Calculated properties

Crystal	Symmetry	System	measured	Theory	Remark	Result
Zr4NO	I41md	-2% uniaxial strain along [001]	-	DFT (PBEsol)	-	strain energy 6.223 meV/atom; uniaxial stress (tension positive) -6.288 GPa
tetragonal Cr2B	I4/mcm	biaxial ε∥ = -2%, (001) plane	unstrained Cr2B (I4/mcm): volume = 9.67 Å³/atom (diffraction)	MS-PBEl	-	mean atomic volume 9 Å³/atom
Pd3In2	P-3m1	-	-	PET-OMat-S (machine-learned potential)	without LO-TO splitting	maximum zone-center phonon frequency (no LO-TO splitting) 174 1/cm
Ca4Ga6O12S	I-43m	-	-	r2SCAN meta-GGA	-	volumetric mass density 3.359 g/cm^3; ⟨dNN⟩ 1.955 Å; lattice constant a 9.258 Å; mean distance d_avg of the 3 nearest atoms from the Ca site 2.256 Å
monoclinic CdMnS2	Cm	biaxial ε∥ = -0.5%, (100) plane	-	MACE-MPA-0 (machine-learned potential)	-	strain energy 0.291 meV/atom; mean in-plane stress σ∥ (positive = tensile) -0.385 GPa
monoclinic C2H12B2N2	P21/c	-	-	SCAN	doubtful	conduction-band effective mass 1.25 m0
monoclinic MnBPb	P21/m	-	-	PBEsol+SOC	-	net magnetization 1.0 Bohr magnetons per atom
tetragonal Nb2MnAu9	P4/mmm	-	-	HSE06 hybrid DFT	doubtful	mean atomic volume 18 Å³/atom
W2Pt2AlCu	P21/m	-	-	SCAN	-	computed energy band gap 0.0 eV
cubic SiH4	I-43m	-2.4% (111) biaxial strain, out-of-plane dimension fixed	-	HSE06+D3	-	computed direct gap Eg,dir 8.246 eV
cubic NbWMn2	Fm-3m	-	-	r2SCAN meta-GGA	-	mean atomic volume 14 Å³/atom
C6H4BrNO3	P21/c	at 2 GPa	-	r2SCAN+D3(BJ)	doubtful	directionally averaged hole effective mass (harmonic mean) 1.095 m0
orthorhombic LiNaTa2O6	Amm2	-	-	WC	-	computed direct gap Eg,dir 2.897 eV
hexagonal InGaS3	P61	-	-	DFT (PBEsol)	doubtful: two programs disagree under PBEsol	directionally averaged hole effective mass (harmonic mean) 4.575 m0
hexagonal WSe2	P-6m2	shear strain of +1.8% between the [11-20] and [1-100] directions	-	mTASK	doubtful	conduction-band effective mass 0.46 m0
HfTaTi2O8	C2/m	+4.5% biaxial strain in the (001) plane	-	r2SCAN meta-GGA	-	largest O–ligand distance in the first coordination shell 2.114 Å; ε⊥ (normal to the (001) plane) -5.424 %
MoSn2S3Se3	R3	-	-	optB88-vdW	-	average DOS within approximately ±0.2 eV of the Fermi level 0.291 states/eV per atom
tetragonal BaPtCdGa2	I-4m2	-	-	DFT-LDA	-	average DOS within approximately ±0.2 eV of the Fermi level 0.655 states/eV per atom
tetragonal Sc4ZrLi5	P4/mmm	-	-	r2SCAN meta-GGA	-	mean atomic volume 21 Å³/atom
rhombohedral Ga3AlN3P	R3m	-	-	SevenNet-l3i5+D3(BJ) (machine-learned potential)	-	formation energy from the elements -0.5 eV per atom
orthorhombic InAlPSb	P2221	-	-	DFT (PBEsol)	-	mean atomic volume 27 Å³/atom
trigonal InGaNSb	P3m1	-	-	DFT (PBEsol)	-	mean atomic volume 20 Å³/atom
V2Ir3Zn	P4/mmm	at 4.5 GPa	-	DFT (PBEsol)	-	mean atomic volume 13 Å³/atom
HfPtGe	P-62m	-	-	DFT (PBEsol)	-	average DOS within approximately ±0.2 eV of the Fermi level 0.361 states/eV per atom; energy relative to the Pnma phase 49.03 meV/atom
zincblende Si0.5Ge0.5	-	-	-	PET-OMat-S (machine-learned potential)	-	bulk modulus B 72 GPa
Cr2MoMnO8	Cm	-	-	HSE06 hybrid DFT	doubtful: it includes the strain energy of another functional's geometry	formation energy from the elements -1.8 eV per atom
triclinic RuCo3NiAg3	P1	43% unlike-species pairs, P1 ordering	-	HSE06 hybrid DFT	doubtful: it includes the strain energy of another functional's geometry	total energy minus that of the P1 configuration in which 40% of pairs are unlike 11.12 meV/atom
trigonal ZnPbSeTe	P3m1	-	-	HSE06 hybrid DFT	-	computed direct gap Eg,dir 1.569 eV; directionally averaged hole effective mass (harmonic mean) 0.373 m0
trigonal Ba3Mg2Cu2Bi4	P-3m1	biaxial ε∥ = +1%, (0001) plane	-	vdW-DF2	-	mean atomic volume 36 Å³/atom
Co3PdNi2	Amm2	-	-	EAM (force field)	-	mean atomic volume 12 Å³/atom
monoclinic MgCu2SiSSe3	Cm	-	-	DFT-LDA	-	computed direct gap Eg,dir 0.856 eV
monoclinic Nb3PtO8	Cm	-	-	OFR2	-	average DOS within approximately ±0.4 eV of the Fermi level 0.355 states/eV per atom